C8H9N3O2S2 (P-1): theory against experiment

Volume
- calculated, r2SCAN+rVV10: 9.88 Å³/atom
- calculated, DFT-LDA: 9.351 Å³/atom
- calculated, rVV10: 10.04 Å³/atom
- calculated, BEEF-vdW: 11.28 Å³/atom
- calculated, r2SCAN+D3(BJ): 9.983 Å³/atom
- calculated, HSE06+D3(BJ): 10.12 Å³/atom
- measured: 10.53 Å³/atom (293 K, diffraction)